HSE06 gives β-dimolybdenum nitride a volume of 11.7 Å³/atom. Experiment gives it a volume of 11.76 Å³/atom (diffraction).